We ran hybrid DFT (HSE06) on Bi4Ge3O12 (I-43d) and found that its calculated smallest direct gap is 5.04 eV, its calculated electronic band gap Eg with SOC included is 4.55 eV, its mass per unit volume is 6.94 g/cm³ and its energy above the lowest-energy combination of other phases is -35 meV atom⁻¹. Measurements on it find a band gap of 4.1 eV (eulytite, 298 K, approximate value), a band gap of 4.1 eV (eulytite, 298 K, approximate) and a density of 7.13 g/cm³ (undoped).
When B20 MnGe is calculated with DFT (r2SCAN), the EFM − E_min (minimum over collinear and non-collinear orders) is 19 meV per magnetic atom.
When the triclinic Ti7PbO16(011) surface (P1) is calculated with DFT (r2SCAN), the surface energy σ is 1.07 J m-2.
When tetragonal Al3Ru4Mo (I4/mmm) is calculated with DFT (r2SCAN), the V/N is 13.6 Å^3/atom.
When triclinic TlSbSeS (P-1) is calculated with r2SCAN+rVV10, the B0 is 23 GPa.
We ran DFT (r2SCAN) on the tetragonal PbBe2Zr2(001) surface (P4/mbm) and found that its surface energy σ is 1.93 J m-2.
We ran hybrid DFT (HSE06) on orthorhombic CaGaO4B (Ccc2) and found that its calculated VBM–CBM gap is 5.86 eV.
When hexagonal Ti5Si3 (P63/mcm) is calculated with DFT-PBEsol, the shear modulus is 100 GPa and the elastic modulus (E) is 245 GPa. Experiment gives it a shear modulus of 96 GPa (single crystal, Hill average of elastic constants measured by resonance) and a Young's modulus of 234 GPa (single crystal, Hill average of elastic constants measured by resonance).
We ran DFT (r2SCAN) on the (10-12) surface of Zr4Al3 (P6/mmm) and found that its E_vac − EF is 3.93 eV.
We ran r2SCAN+rVV10 on orthorhombic GaNi2Ce (Pmma) and found that its net magnetic moment μ is 0.15 Bohr magnetons per atom.
We ran HSEsol on triclinic Zn7MgSr16P16 (P1) and found that its calculated VBM–CBM gap is 1.52 eV.
When hexagonal Zr3GaN2 (P63/mmc) is calculated with DFT (r2SCAN), the mass per unit volume is 6.99 g/cm³, the energy above the lowest-energy combination of other phases is 65 meV atom⁻¹, the energy of cohesion is 6.39 eV/atom and the density of states at the Fermi level is 0.46 per eV per atom.
We ran hybrid DFT (HSE06) on monoclinic Hf3Ba2S8 (C2/m) and found that its calculated smallest direct gap is 2.71 eV.
We ran DFT (r2SCAN) on the rhombohedral MnCoCa3O6(11-20) surface (R-3c) and found that its surface energy σ is 1.17 J m-2.
When the cubic ZnLa3N(310) surface (Pm-3m) is calculated with DFT (r2SCAN), the surface energy σ is 0.84 J m-2.
We ran r2SCAN+D4 on a (10-11) slab of joséite-A (Bi4TeS2) and found that its surface energy σ is 0.42 J m-2.
When copper dissolved at low concentration in orthorhombic Ti4ScN6 (Cmcm) is calculated with DFT (r2SCAN), the Cu solution energy E_sol is 1.44 eV, the solution energy of Cu referenced to its chemical potential at saturation is 1.44 eV, the Cu impurity relaxation volume Ω_rel is 0.6 Å^3 and the enthalpy of solution at saturation relative to that from the pure element is 0.00 eV.
When the (110) surface of B2 RuAl (Pm-3m) is calculated with DFT (r2SCAN), the r²SCAN ΔE_ads(F) is -0.843 eV.
When the orthorhombic Al6Co5(011) surface (Immm) (treated as non-magnetic) is calculated with DFT-PBEsol, the surface energy σ is 2.40 J m-2.
When orthorhombic Ni2Sc2Ge3 (Cmcm) is calculated with DFT (r2SCAN), the B0 is 126 GPa.
When Zr6O (P-31m) is calculated with DFT (r2SCAN), the formation energy from the elements is -0.86 eV/atom.
When the tetragonal GaMnNi2(213) surface (I4/mmm) is calculated with DFT (r2SCAN), the surface energy σ is 1.92 J m-2.
When the hexagonal Hg3Au2Sc3(21-30) surface (P-62m) is calculated with DFT (r2SCAN), the surface energy σ is 1.13 J m-2.
When orthorhombic TiGd2O5 is calculated with r2SCAN+rVV10, the elongation of the crystal's equilibrium form is 1.172, the Wulff shape flatness is 1.11, the fractional area of the dominant set of symmetry-equivalent faces on the Wulff polyhedron is 48 %, the mean specific surface energy of the Wulff polyhedron is 1.19 J m-2, the formation energy of a 5 nm nanoparticle is -3.578 eV/atom and the particle sphericity from the Wulff construction is 0.89.
We ran r2SCAN+rVV10 on rhombohedral Bi2Ag3Cs3 (R-3m) and found that its V/N is 37.3 Å^3/atom.
We ran rev-vdW-DF2 on trigonal CdI (P-3m1) and found that its mass per unit volume is 5.28 g/cm³ and its energy above the lowest-energy combination of other phases is 33 meV atom⁻¹.
When tetragonal Co2Fe (I4/mmm) is calculated with DFT (r2SCAN), the majority-minus-minority spin polarisation of the current is 65 %, the lowest Drude plasma frequency in any crystal direction is 7.01 eV, the free-carrier plasma frequency along the direction where it is highest is 7.30 eV, the ρλ is 7.4 10⁻¹⁶ Ω m², the product of bulk resistivity and mean free path along the most favourable axis is 6.8 10⁻¹⁶ Ω m² and the ρ0λ along the worst transport axis is 9.0 10⁻¹⁶ Ω m².
We ran DFT (r2SCAN) on tetragonal Co2SrAs2 (I4/mmm) and found that its maximum on-site magnetic moment is 1.07 μ_B, its μ_0M_s is 0.00 T, its spin polarization ratio at the Fermi energy (absolute value) is 0.00 % and its energy by which FM order is favored over the best competing order is -5 meV per magnetic atom.
We ran RPBE on the (021) surface of Pd4B (C2/c) and found that its surface energy σ is 1.14 J m-2.
We ran DFT (r2SCAN) on the point defect P_i in rhombohedral Zr2MgN (R-3m) and found that its binding energy for single-P insertion is 1.73 eV, its V(host + one P atom) − V(host) is 5.6 Å^3 and its change in total cell magnetisation on addition of one phosphorus atom is 0.00 μ_B.
When MgCd3S4 (P-43m) is calculated with QSGW with the vertex, the vertex-corrected QSGW band gap is 3.27 eV and the smallest direct gap in vertex-corrected quasiparticle self-consistent GW is 3.27 eV.
We ran DFT (r2SCAN) on monoclinic TiYO3F (C2/m) and found that its formation energy from the elements is -3.75 eV/atom.